First-principles data

Hf1 S1 Se1 [#156], using the MoSSe cell parameters | r2SCAN+D3(BJ) | calculated VBM–CBM gap 0.0 eV
ordered Mg0.2Zn0.8Se0.4Te0.6 [#119], uniaxial [001] strain of +2.4% | MGGAC | calculated VBM–CBM gap 2.4 eV
ordered Ga0.5Al0.5As0.75Sb0.25 [#42] | HSE06 hybrid DFT | calculated VBM–CBM gap 1.3 eV
Al1 Au1 S2 [#15], biaxial ε_∥ = +1.5%, (001) plane | r2SCAN meta-GGA | calculated VBM–CBM gap 1.2 eV
Mg2CdHgZn2Te6 [P2] | vdW-DF-cx | calculated VBM–CBM gap 0.5 eV
Ag1 Al2 Ga4 Hg1 Y2 [#21] | HSE12 | calculated VBM–CBM gap 0.0 eV
ordered Sc0.5Al0.5N [#10] | AM05 | calculated VBM–CBM gap 0.6 eV
Ba1 P2 S8 Ti1 [#147], biaxial ε_∥ = +3%, (0001) plane | HSE06 hybrid DFT | calculated VBM–CBM gap 1.6 eV
ordered Mg0.25Cd0.75O [#215], uniaxial [110] strain of +0.75% | TPSS | calculated VBM–CBM gap 0.5 eV
IrRhPt10 [I4/mmm], +3% biaxial strain in the (001) plane | HSE06 hybrid DFT | calculated VBM–CBM gap 0.0 eV
SnSi4C5 [I-4] | GGA-PBEsol | calculated VBM–CBM gap 1.5 eV
MgSc2N [R-3m] | vdW-DF | calculated VBM–CBM gap 0.0 eV
Cd1 Ge1 In2 Sb4 [#121] | rev-vdW-DF2 | calculated VBM–CBM gap 0.0 eV
Bi1 Ca1 I1 Mg1 [#166] | HSE06+D3 | calculated VBM–CBM gap 1.9 eV
Hf1 Te2 [#166] | SG4 | calculated VBM–CBM gap 0.0 eV
baddeleyite (ZrO2), uniaxial [010] strain of -1.2% | DFT-LDA | calculated VBM–CBM gap 3.5 eV; vs observed: unstrained ZrO2 (P21/c): band gap 5.5 eV
Cu2CdGeS3Se [Cm] | HSE06 hybrid DFT | calculated VBM–CBM gap 1.5 eV
Ge1 Te2 Y3 [#164] | WC | calculated VBM–CBM gap 0.0 eV
Zr4SnC2As [P-6m2] | AM05 | calculated VBM–CBM gap 0.0 eV
ordered Ti1.5Zr1.5Au [#155], using the Ti3Nb3Au2 cell parameters | HISS | calculated VBM–CBM gap 0.0 eV
ordered Mo0.5W0.5Se1.75S0.25 [#8], uniaxial [001] strain of -1.5% | GFN1-xTB (tight binding) (remark: doubtful: it relaxed to a cell whose proportions differ from the given one's by over 8%) | calculated VBM–CBM gap 1.1 eV
Li1 Sn1 Ti2 [#65] | PBEsol+DMFT | calculated VBM–CBM gap 0.0 eV
Ge1 Ni1 Sb1 [#166], using the NiSnSb cell parameters | GGA-PBEsol | calculated VBM–CBM gap 0.0 eV
Nb1 S1 Se3 W1 [#156], 4 GPa | HISS | calculated VBM–CBM gap 0.0 eV